Calculated properties

compound & space group & functional & result & experimental value \\
\hline
LiAlSi2O6 & C222 & r2SCAN+D4 & enthalpy of formation -3.01 eV atom⁻¹ & LiAlSi2O6 (spodumene, C2/c): formation enthalpy -3045 kJ/mol (298 K) \\
BaBiO2F & Pmma & r2SCANh & calculated direct gap E$_g$^dir 3.76 eV; crystal density 6.36 g/cm3 & - \\
CuCrF6 & P-31c & r2SCAN+U & enthalpy of formation -2.37 eV atom⁻¹ & - \\
Cr$_2$Se$_2$Br & Pnma, orthorhombic & DFT-r2SCAN & maximum atomic magnetic moment μ$_{max}$ 3.52 Bohr magnetons; saturation magnetisation μ_0M_s 0.73 T; lowest energy among non-FM spin configurations, referenced to FM 8 meV per magnetic atom & - \\
NdMnRhGe2 & I-4m2 & DFT-r2SCAN & enthalpy of formation -0.82 eV atom⁻¹ & - \\
ilmenite-type CaSnO$_3$ & - & DFT-HSE06 & calculated bandgap energy 4.80 eV & band gap 4.4 eV (powder, optical absorption) \\
Pb$_2$FeSbO$_6$ & C2/m, monoclinic & DFT-r2SCAN & maximum atomic magnetic moment μ$_{max}$ 3.90 Bohr magnetons; saturation magnetisation μ_0M_s 0.00 T; lowest energy among non-FM spin configurations, referenced to FM -57 meV per magnetic atom & - \\
La$_2$VTcO$_6$ & P2$_1$/c, monoclinic & DFT-r2SCAN & net magnetic moment μ 0.00 μ_B/atom & - \\
BaZnSbH & P4/nmm, tetragonal & DFT-PBE & enthalpy of formation -0.56 eV atom⁻¹ & - \\
HoCr$_2$B$_6$ & Immm, orthorhombic & DFT-PBE & atomic volume 9.1 Å^3/atom & - \\
Na$_2$InSbS$_4$ & C2, monoclinic & DFT-r2SCAN & calculated direct gap E$_g$^dir 1.34 eV & - \\
Mn2O3 & Iba2 & r2SCAN+rVV10 & energy gain of the most stable spin configuration, collinear or otherwise, over ferromagnetic alignment 79 meV per magnetic atom & - \\
CsCoF$_4$ & P4/mbm, tetragonal & r2SCAN+U fit to orders & magnon bandwidth from energy mapping 53 meV; Curie–Weiss temperature Θ$_{CW}$ from exchange parameters fitted to magnetic orderings -419 K; spin-wave speed c from a spin model fitted to the energies of magnetic orderings 21.6 km/s; Néel temperature in the mean-field approximation from a fit to the energies of magnetic configurations 406 K & - \\
Ruddlesden–Popper Sr$_3$V$_2$O$_7$ & - & r2SCAN+U & net magnetic moment μ 0.00 μ_B/atom & - \\
VBO$_3$ & P-1, triclinic & DFT-PBE & atomic volume 8.3 Å^3/atom & VBO3 (R-3c): volume 8.64 Å³/atom (diffraction) \\
Y$_2$Cu$_3$Be$_{14}$ & R3m, rhombohedral & DFT-PBE & crystal density 4.00 g/cm3; crystal binding energy relative to isolated atoms 3.90 eV atom⁻¹; N(E$_F$) 0.32 per eV per atom & - \\